1. orthorhombic AlGa$_3$P$_3$As (space group No. 25), oxygen incorporated on the phosphorus sublattice (site 3 of 6), substituted fraction x = 1/12: DFT (r2SCAN) lattice constant a 3.878 Å, lattice constant b 3.870 Å, lattice constant c 21.71 Å, mean distance from the doped site to its 4 nearest neighbours 2.129 Å, change in volume per atom -2.538 %
2. monoclinic WTaS$_3$Se (space group No. 8), 2D sheet, 3-layer: r2SCAN+SOC calculated band gap 0.00 eV
3. monoclinic RhSbS$_3$ (space group No. 11): PET-MAD-S 1.6+D3(BJ) (machine-learned potential) bulk modulus 47 GPa
4. orthorhombic Ta$_2$Sr$_2$O$_7$ (space group No. 63), scandium incorporated on the strontium sublattice (6-fold site), 25% Sc substitution: DFT (r2SCAN) lattice constant a 3.945 Å, lattice constant b 26.78 Å, lattice constant c 5.594 Å, mean distance from the doped site to its 6 nearest neighbours 2.286 Å, change in volume per atom -4.114 %
5. tetragonal Fe$_4$NbHf$_5$ (space group No. 123): PET-OMat-S (machine-learned potential) volume 16.4 Å³/atom
6. Ba2Pd3In (space group R-3m), neutral Pd-on-In antisite, 24-atom cell, from the pure elements: SevenNet-0 (machine-learned potential) formation energy 0.17 eV
7. HfMnPd6 (space group P4/mmm): DFT (r2SCAN) density of states within about 0.4 eV of the Fermi level 0.636 states/eV per atom, spin polarisation near the Fermi level 0.04 %, largest spin moment on one atom 4.340 μB
8. ZrTi2Al5 (space group I4/mmm), Ge substituting for Al (next to 8 Al and 4 Zr), 1 in 25: BEEF-vdW density of states within about 0.4 eV of the Fermi level 0.532 states/eV per atom
9. RuRh2NiAl4 (space group P4mm), (110) surface, 6.3 Å film: hybrid DFT (HSE06) (remark: doubtful: it includes the strain energy of another functional's geometry) surface energy 2.17 J/m2
10. Ca3Au4Ge2 (space group C2/m): DFT (r2SCAN) lattice constant a 10.68 Å, lattice constant b 4.551 Å, lattice constant c 8.756 Å
11. triclinic AuLa$_3$S$_6$ (space group No. 2), (110)-oriented surface, 10.7 Å slab: HISS+SOC (remark: doubtful: the cells may differ in a second way, such as a distortion that only some of them made, so their differences needn't come from the stated change) electron affinity 4.25 eV
12. Fe3Ge (space group Fm-3m): DFT (r2SCAN) density of states within about 0.2 eV of the Fermi level 0.782 states/eV per atom, mean Fermi velocity 3.633 10⁵ m/s, spin polarisation near the Fermi level -51.66 %, largest spin moment on one atom 2.705 μB [observed: Fe3Ge (Pm-3m): ordered moment 2.2 μB (for Fe, by magnetisation measurements)]